[rSCAN] fcc Ni: net magnetic moment = 0.69 μB/atom; vs observed: saturation moment per atom 0.606 μB (fcc, 0 K)
[PBE] Fe3PtPdNi intermetallic in Amm2, #38, -0.8% uniaxial strain along [100]: computed band gap = 0.00 eV
[revTPSS] HfW2CN2 in P3m1: density of states within about 0.2 eV of the Fermi level = 0.426 states/eV per atom
[PBE] SnSi5C6 in Cm, #8, -1% biaxial strain in the (001) plane: hole mass (harmonic mean over directions) = 0.493 m_e, energy relative to the unstrained cell = 3.612 meV/atom, mean in-plane stress, positive in tension = -5.244 GPa
[r²SCAN+rVV10] Ta5V5N12 in P321 (remark: doubtful: it includes the strain energy of another functional's geometry): formation energy = -1.31 eV/atom
[PET-OMat-S+D3(BJ) (machine-learned potential)] GeS2 in I-42d (remark: doubtful: it relaxed to a cell whose proportions differ from the given one's by over 8%; without LO-TO splitting): highest zone-center phonon frequency = 393 cm-1
[MACE-MPA-0 (machine-learned potential)] Pb5S2SeTe2 in I4mm, #107: lowest optical phonon at the zone centre (negative if imaginary) = -81.02 cm⁻¹
[LDA] h-BN in P63/mmc, -1.5% biaxial strain in the (0001) plane: volume = 8.5 Å³/atom; vs observed: unstrained BN (P63/mmc): volume 9.04 Å³/atom (diffraction)
[PBEsol] Co2AgPd intermetallic in P2/m, #10, spins alternating (001) planes: density = 10.46 g/cm³, mean distance to the nearest neighbour = 2.611 Å
[r2SCAN] thallium iodide TlI, freestanding sheet: computed band gap = 3.20 eV
[PBE+D3(BJ)] InAl3N4 in P3m1: volume = 11.7 Å³/atom
[PBEsol] B2 RhAl in Pm-3m, #221: elastic constant C44 = 115.9 GPa, Poisson's ratio (Hill average) = 0.301, longitudinal speed of sound in a polycrystal = 6.433 km/s, transverse speed of sound in a polycrystal = 3.434 km/s, elastic Debye temperature = 482.6 K
[GW (G₀W₀@PBE)] ScGaN2 in R-3m: computed band gap = 2.61 eV
[PBEsol] lanthanum niobium oxide LaNbO4 in Pmc2_1, #26: mean electron effective mass = 1.97 m_e
[PET-OMat-S (machine-learned potential)] In4TiAlAs5P in Cm: bulk modulus = 54 GPa
[r²SCAN+rVV10] NbMoS3Se in P3m1, #156, +3.6% biaxial strain in the (0001) plane: density of states within about 0.2 eV of the Fermi level = 0.466 states/eV per atom
[r²SCAN+D3(BJ)] tin bromide SnBr4 in P2_1/c, #14, +1.5% shear strain between [010] and [001]: energy relative to the unstrained cell = 0.122 meV/atom, shear stress = 0.074 GPa
[PBE] α-Ca: density of states within about 0.2 eV of the Fermi level = 1.309 states/eV per atom, mean Fermi velocity = 3.905 10⁵ m/s, Drude plasma energy (mean over directions) = 4.284 eV, resistivity times mean free path, ρλ (mean over directions) = 12.14 10⁻¹⁶ Ω m²
[r²SCAN+rVV10] In8WSSe6 in P3m1, #156: computed band gap = 0.00 eV
[rev-vdW-DF2] WVS4 in P-6m2: net magnetic moment = 0.12 μB/atom
[PBE] TiSiC2 in P3m1, #156, at 3 GPa: change in volume = -1.590 %
[LDA] lead lanthanum zirconium oxide PbLa2ZrO6 in P2_1/c, #14: mean electron effective mass = 0.70 m_e
[PBE+D3(BJ)] hafnium tin sulfide HfSnS4 in P3m1, #156, +1% biaxial strain in the (0001) plane: mean electron effective mass = 0.57 m_e
[PBEsol] indium gallium aluminum nitride InGa2Al3N6 in P3m1, #156: mean electron effective mass = 0.25 m_e